formula	space group	system	theory	remark	result	measured
trigonal BaH2CdO2Cl2	P3m1, #156	-	DFT (r2SCAN)	-	average volume per atom 18.0 Å3/atom	-
hexagonal YRuAl	P-62m, #189	-	hybrid DFT (HSE06)	-	bulk elastic modulus 118 GPa	-
ZrNiSb	P63mc	-	DFT-PBEsol	-	average volume per atom 17.8 Å3/atom	-
LiCd2GaS4	I-42m	-	DFT (LDA)	-	hole conductivity effective mass (directional harmonic mean) 0.434 m_e; G_H 19.53 GPa; VRH-averaged elastic modulus E 52.46 GPa; elastic stiffness constant C11 71.46 GPa; elastic stiffness constant C12 44.78 GPa	-
zinc-blende SiGe	F-43m	+3% shear strain between [001] and [110]	SevenNet-l3i5 (machine-learned potential)	-	ΔE vs. the undeformed cell 2.787 meV/atom; shear stress σ_s 1.360 GPa	-
orthorhombic ScSeCl	Pmmn, #59	-	rVV10	without LO-TO splitting	highest-frequency Γ mode without LO–TO splitting 306 1/cm	-
trigonal GeS	P3m1, #156	-	M06-SX	-	calculated smallest valence-to-conduction band gap at the same k-point 2.731 eV	GeS (Pnma): smallest direct gap 1.59 eV (single crystal, 295 K, photoreflectance)
orthorhombic ZrRuRhZn	Pmmm, #47	-	SevenNet-l3i5 (machine-learned potential)	-	average volume per atom 15.8 Å3/atom	-